Calculated properties

Calculations on TiMoHfC<sub>3</sub> (No. 156) with PET-OMat-S (machine-learned potential) yield a C<sub>44</sub> of 70.44 GPa, a Voigt-Reuss-Hill Poisson ratio ν<sub>VRH</sub> of 0.359, a longitudinal sound velocity v<sub>l</sub> (polycrystalline) of 5.724 km s⁻¹, an isotropic aggregate V<sub>S</sub> of 2.683 km s⁻¹ and a Debye temperature (elastic) of 375.3 K. With MS0, we obtain for MoTiSe<sub>2</sub>Te<sub>2</sub> (No. 10) (at the lattice parameters of HfTiSe<sub>2</sub>Te<sub>2</sub>) a magnetic moment of 0.37 μB/atom. With HSE12, we obtain for B2 IrAl (remark: without LO-TO splitting) a maximum zone-center phonon frequency (no LO-TO splitting) of 296 1/cm. With GW (G₀W₀@r2SCAN), we obtain for MgZn<sub>2</sub>O<sub>3</sub> (No. 139) (at a pressure of 4.5 GPa) a calculated band gap of 3.75 eV. As measured, MgZn2O3 (alloy, P63mc) has a band gap of 3.99 eV (film, optical transmission). Calculations on Nb4TiMo3 (P4/mmm) with DFT-PBEsol yield a V/N of 16.4 Å^3/atom. Calculations on AuRhO<sub>2</sub> (No. 194) with N12 yield a min. optical phonon freq. at Γ (imag. as negative) of 69.35 1/cm. Calculations on PdPtH<sub>6</sub> (No. 148) with mBEEF yield an E<sub>form</sub> of 0.10 eV per atom. With DFT-r2SCAN, we obtain for YRu<sub>2</sub>P<sub>2</sub> (No. 139) (at the lattice parameters of ScRu<sub>2</sub>P<sub>2</sub>) a mean nearest-neighbour distance of 2.441 angstrom and a mean bond length between the Y site and its 16 nearest neighbours of 3.044 angstrom. With r2SCAN+D3(BJ)-ATM, we obtain for Li<sub>3</sub>Lu<sub>2</sub>ScTe<sub>6</sub> (No. 162) an average ε<sub>∞</sub> of 8.546 and a static refractive index n(0) averaged over directions of 2.923. With DFT-PBEsol, we obtain for NbZnPt2 (P4/mmm) a mean density of states in a window of roughly ±0.4 eV centred on E<sub>F</sub> of 0.890 states/eV per atom, a maximum phonon frequency at Γ (simulation cell) of 234.1 1/cm and a mixing enthalpy with respect to P4/mmm NbPt and P4/mmm ZnPt of 260.6 meV atom⁻¹. With DFT-PBEsol, we obtain for Hg<sub>2</sub>Zn<sub>3</sub>S<sub>4</sub>Se (No. 44) an E<sub>form</sub> of -0.54 eV per atom. Calculations on RuW2N3 (Cm) with DFT-r2SCAN yield an intrinsic resistivity at 300 K of 55.9 μΩ cm. Calculations on HgAlTeI (No. 156) with DD-RSH-CAM yield a calculated minimum direct energy gap of 3.291 eV. Calculations on ZrInSe (No. 129) with WC yield a mean density of states in a window of roughly ±0.2 eV centred on E<sub>F</sub> of 0.528 states/eV per atom. Calculations on ZnHfO<sub>3</sub> (No. 161) with r2SCAN+D3(BJ)-ATM yield an electron effective mass of 0.41 m0. Calculations on TiO2 (Pna21) with DFT-PBEsol yield a calculated band gap of 3.33 eV. Experimentally, TiO2 (TiO2(B)) has a band gap of 3.0 eV (n-type). With DFT (LDA), we obtain for RuPdNi2 (P4/mmm) a V/N of 11.9 Å^3/atom. Calculations on SrNiSnN (No. 129) with DFT-HSE06 (remark: doubtful: it includes the strain energy of another functional's geometry) yield an E<sub>form</sub> of -0.36 eV per atom. Calculations on VSe2 (R-3m) with DFT (LDA) yield a mean density of states in a window of roughly ±0.2 eV centred on E<sub>F</sub> of 0.871 states/eV per atom, an average electron speed at the Fermi level of 2.672 10⁵ m/s and a largest on-site spin moment of 0.005 μ_B. Calculations on Ti<sub>4</sub>Mo<sub>3</sub>Cu (No. 47) with DFT-r2SCAN yield a mean density of states in a window of roughly ±0.2 eV centred on E<sub>F</sub> of 1.029 states/eV per atom. With MACE-MPA-0 (machine-learned potential), we obtain for BaNi<sub>2</sub>Si (No. 166) a C<sub>44</sub> of 13.16 GPa, a Voigt-Reuss-Hill Poisson ratio ν<sub>VRH</sub> of 0.315, a longitudinal sound velocity v<sub>l</sub> (polycrystalline) of 4.350 km s⁻¹, an isotropic aggregate V<sub>S</sub> of 2.262 km s⁻¹ and a Debye temperature (elastic) of 276.4 K. With MS2, we obtain for KNa<sub>3</sub>C<sub>4</sub>N<sub>4</sub> (No. 42) (remark: doubtful: it includes the strain energy of another functional's geometry) a mixing enthalpy with respect to Pmmn NaCN and Pmmn KCN of 9.955 meV atom⁻¹. Calculations on K2Ca2I5Br (P1) with PET-OMat-S (machine-learned potential) yield a bulk modulus of 12 GPa. Calculations on K<sub>2</sub>ScF<sub>5</sub> (No. 123) with PET-MAD-S 1.6 (machine-learned potential) (remark: without LO-TO splitting) yield a maximum zone-center phonon frequency (no LO-TO splitting) of 561 1/cm. Calculations on WTaTiC<sub>3</sub> (No. 174) with DFT-HSE06 yield a calculated band gap of 0.00 eV. With DFT (LDA), we obtain for Na<sub>2</sub>GeBr<sub>3</sub>Cl (No. 38) a bulk modulus of 22 GPa. With PET-MAD-S 1.6+D3(BJ) (machine-learned potential), we obtain for Zr<sub>3</sub>S<sub>2</sub>Se<sub>4</sub> (No. 164) (remark: without LO-TO splitting) a maximum zone-center phonon frequency (no LO-TO splitting) of 323 1/cm. Calculations on PbGe<sub>2</sub>Br<sub>6</sub> (No. 12) with evGW0@r2SCAN yield a calculated band gap of 3.47 eV. Calculations on Rb<sub>2</sub>CdHgSb<sub>2</sub> (No. 187) with mBEEF yield an E<sub>form</sub> of -0.51 eV per atom. With DFT-HSE06, we obtain for AcSCl (No. 216) a min. optical phonon freq. at Γ (imag. as negative) of 151.5 1/cm. Calculations on Rb<sub>2</sub>Hg<sub>2</sub>TeSe (No. 12) with DFT-r2SCAN yield a mean first-shell distance at the Rb site of 3.673 angstrom. With PBEsol on HSE06 bands+SOC, we obtain for 3R-MoSe2 (R3m) (+1.2% biaxial strain in the (0001) plane) (remark: doubtful: the differences between the cells may be largely numerical noise or rounding) a hole mobility perpendicular to the strained plane at 300 K of 104.2 cm²/Vs.